Br4 I2 Mo1 Zr1 (C2/m, #12)
functional: r2SCAN+U+rVV10
magnetic moment per atom: 0.25 μB per atom

intermetallic Li3Hg (I4/mmm, #139)
functional: r²SCAN
volume per atom: 17.4 Å³ per atom
measured: Li3Hg (Fm-3m): volume 17.65 Å³/atom (diffraction)

Li2MnSnSe4 (I-4)
functional: r2SCAN+rVV10
highest magnetic moment on any atom: 4.27 Bohr magnetons
volume magnetization μ_0M: 0.00 T
energy change from FM to the most stable non-FM ordering: -7 meV per magnetic atom

RhAs (Pnma)
functional: PBE
magnetic moment per atom: 0.00 μB per atom

B4 Hf4 S1 Sn1 (P-6m2, #187)
functional: PBE
magnetic moment per atom: 0.00 μB per atom

chrysoberyl-type beryllium chromite
functional: r2SCAN+U
computed E_g (direct): 3.04 eV

magnesium gallium nitride (Mg3GaN3) (R3m, #160)
functional: r²SCAN
ΔE_f: -0.80 eV per atom

Ba4Sr2Ta2O11 (Cm)
functional: HSE06
volume per atom: 17.2 Å³ per atom

CsSr2InCl6 (R3)
functional: r2SCAN+rVV10
density: 3.10 g/cm^3
energy above the convex hull of competing phases: 74 meV atom⁻¹
cohesive energy per atom: 3.90 eV per atom

CeAcSc2O6 (Pmc21)
functional: r2SCAN+U
volume per atom: 13.6 Å³ per atom

barium iridium oxide (Ba2IrO5) (P4/mmm, #123)
functional: the learned potential PET-MAD, at its own relaxed structure and not DFT's
equilibrium volume predicted by a machine-learned interatomic potential: 16.73 Å³ per atom
E_f (MLIP energies, MLIP-relaxed geometries): -1.964 eV per atom
ML-potential decomposition energy (negative if stable, all structures relaxed with the same potential): 63 meV atom⁻¹

Co1 Ge1 Te1 (Pbca, #61)
functional: r2SCAN+rVV10
volume per atom: 17.5 Å³ per atom

scandium nickel aluminum germanide (Sc3Ni2Al3Ge) (P-6, #174)
functional: r²SCAN
bulk elastic modulus: 113 GPa

B2 iron rhodium (Pm-3m, #221)
functional: PBE
ΔE_f: -0.07 eV per atom

uranium titanium oxide (UTi2O6) (C2/m, #12)
functional: r²SCAN
remark: the magnetic order is undecided
magnetic moment per atom: 0.22 μB per atom

calcium manganese oxide (Ca5Mn2O7) (P-1, #2), element: Mn
functional: PBEsol+U+V
mean Hubbard parameter U from linear-response calculations: 5.84 eV
mean extended Hubbard parameter V for metal–ligand pairs (linear response): 0.67 eV
d-state share of the valence band edge calculated with PBEsol+U+V: 21 %

mercury cadmium telluride (HgCdTe2) (Pbam, #55)
functional: r2SCAN+rVV10
volume per atom: 33.9 Å³ per atom

intermetallic NbNiAl (Cmcm, #63)
functional: PBE
volume per atom: 14.2 Å³ per atom

Br4 Cl1 Sb1 (C2/m, #12)
functional: r2SCAN+D4
density: 3.56 g/cm^3
energy above the convex hull of competing phases: 44 meV atom⁻¹

cesium chlorochromate (R3m, #160)
functional: PBE
density: 2.39 g/cm^3
cohesive energy per atom: 4.38 eV per atom

iron tin selenide (FeSnSe2) (P2_1/c, #14)
functional: PBE
volume per atom: 27.8 Å³ per atom

thallium magnesium oxide (Tl2MgO4) (Imma, #74)
functional: r²SCAN
magnetic moment per atom: 0.00 μB per atom

lead cadmium indium telluride (PbCdIn2Te4) (R3m, #160)
functional: HSE06
computed energy gap: 0.00 eV

rubidium cobalt iron fluoride (RbCoFeF7) (Pc, #7)
functional: r2SCAN+U
highest magnetic moment on any atom: 4.02 Bohr magnetons
volume magnetization μ_0M: 0.00 T
energy change from FM to the most stable non-FM ordering: -110 meV per magnetic atom

H2 O3 Sr4 (P-3m1, #164), without spin polarization
functional: PBE
ΔE_f: -1.91 eV per atom

I1 Mo1 Se1 (F-43m, #216)
functional: HSE06
computed energy gap: 1.76 eV

vanadium dioxide (P-31m, #162)
functional: r²SCAN
density: 4.83 g/cm^3
cohesive energy per atom: 6.04 eV per atom
N(E_F): 0.40 per eV per atom
measured: VO2 (P21/c): density 4.65 g/cm³; VO2 (P21/c): cohesive energy 5.96 eV per atom (heats of formation)

europium hydroxide (P-1, #2)
functional: r2SCAN+rVV10
ΔE_f: -1.88 eV per atom
measured: Eu(OH)3 (P63/m): formation enthalpy -1332 kJ/mol (298 K)

ThCr2Si2-type RbCo2Se2
functional: r²SCAN
ΔE_f: -0.60 eV per atom

sodium nitrate (C222_1, #20)
functional: r²SCAN
computed energy gap: 3.94 eV

Br2 Cl2 Cs1 Re1 (C2/c, #15)
functional: r2SCAN+rVV10
magnetic moment per atom: 0.00 μB per atom

strontium calcium antimonide (Sr4CaSb4) (Cmce, #64)
functional: HSE06
computed energy gap: 0.50 eV